AsI3 (R-3): calculated and measured properties

Band gap
- calculated, r2SCAN+D3: 2.38 eV
- calculated, PBEsol: 1.95 eV
- calculated, r2SCAN+rVV10, corrected for spin-orbit coupling: 2.00 eV
- calculated, HSE06+D3: 2.77 eV
- calculated, PBE+D3(BJ): 1.98 eV
- calculated, PBEsol with ACBN0's U's, on the r2SCAN+rVV10 structure: 2.64 eV
- calculated, GW (G0W0 from PBE): 3.02 eV
- calculated, r2SCAN: 2.37 eV
- calculated, HSE06: 2.83 eV
- calculated, LDA (VWN): 1.90 eV
- calculated, PBE0: 3.38 eV
- calculated, HSEsol: 2.89 eV
- calculated, GLLB-SC, on the r2SCAN+rVV10 structure: 3.28 eV
- calculated, LDA: 1.92 eV
- lab: 2.08 eV (293 K, indirect, optical absorption)
- lab: 2.54 eV (single crystal, linear extrapolation to 0 K)
- lab: 2.31 eV (90 K, indirect, optical absorption)

Formation energy
- calculated, MACE-MPA-0 (a learned potential that was trained on PBE), at its own relaxed structure and not DFT's: -0.196 eV/atom
- calculated, PBE0: -0.217 eV/atom
- calculated, HSE06, corrected for spin-orbit coupling: -0.208 eV/atom
- calculated, PET-OMat-S+D3(BJ) (machine-learned potential): -0.531 eV/atom
- calculated, r2SCAN: -0.21 eV/atom
- calculated, r2SCAN+D3: -0.195 eV/atom
- calculated, r2SCAN-L: -0.207 eV/atom
- calculated, BEEF-vdW, with its ensemble's spread: -0.205 eV/atom
- calculated, HSE06: -0.217 eV/atom
- calculated, MACE-MPA-0+D3(BJ) (machine-learned potential): -0.569 eV/atom
- calculated, BEEF-vdW: -0.205 eV/atom
- calculated, r2SCAN0: -0.219 eV/atom
- calculated, r2SCAN+rVV10: -0.198 eV/atom
- calculated, LDA: -0.586 eV/atom
- lab: -57 kJ/mol, or -0.148 eV/atom (formation enthalpy, 298 K)

Cohesive energy
- calculated, AFQMC, on the r2SCAN+rVV10 structure: 2.01 eV/atom
- calculated, r2SCAN+rVV10: 2.05 eV/atom
- calculated, r2SCAN: 1.86 eV/atom
- calculated, RPA, on the r2SCAN+rVV10 structure: 1.78 eV/atom
- calculated, diffusion Monte Carlo, on the r2SCAN+rVV10 structure: 1.84 eV/atom
- lab: 1.76 eV per atom (heats of formation)

Volume
- calculated, PET-MAD-S 1.6+D3(BJ) (machine-learned potential): 37.82 Å³/atom
- calculated, r2SCAN+D3(BJ): 38.57 Å³/atom
- calculated, LDA: 34.21 Å³/atom
- calculated, MACE-MPA-0+D3(BJ) (machine-learned potential): 35.6 Å³/atom
- calculated, vdW-DF2: 44.8 Å³/atom
- calculated, PBE0: 48.38 Å³/atom
- calculated, r2SCAN+D4: 39.66 Å³/atom
- calculated, r2SCAN: 42.72 Å³/atom
- calculated, r2SCAN0: 44.14 Å³/atom
- calculated, HSE06: 47.57 Å³/atom
- calculated, MS2: 41.65 Å³/atom
- calculated, r2SCAN-L: 41.99 Å³/atom
- calculated, MACE-MPA-0 (a learned potential that was trained on PBE), at its own relaxed structure and not DFT's: 44.13 Å³/atom
- calculated, PET-MAD (a learned potential that was trained on r2SCAN), at its own relaxed structure and not DFT's: 42.05 Å³/atom
- lab: 40.19 Å³/atom (diffraction)
- lab: 40.19 Å³/atom (diffraction)

Highest zone-center phonon (calculated without LO-TO splitting)
- calculated, PBE+D3(BJ): 198.6 cm⁻¹
- calculated, SevenNet-0+D3(BJ) (machine-learned potential): 183.8 cm⁻¹
- calculated, r2SCAN+D3(BJ): 205.7 cm⁻¹
- calculated, rev-vdW-DF2: 194.6 cm⁻¹
- calculated, LDA: 204.7 cm⁻¹
- calculated, r2SCAN+rVV10: 203 cm⁻¹
- lab: 216 cm⁻¹ (solid-state vibrational spectra)

Electronic dielectric constant
- calculated, PBE+D3(BJ): 8.65
- calculated, r2SCAN+rVV10 shifted to the HSE06 gap: 7.82
- calculated, r2SCAN shifted to the HSE06 gap+SOC: 7.93
- lab: 3.9 (along c)
- lab: 4.8 (in the basal plane)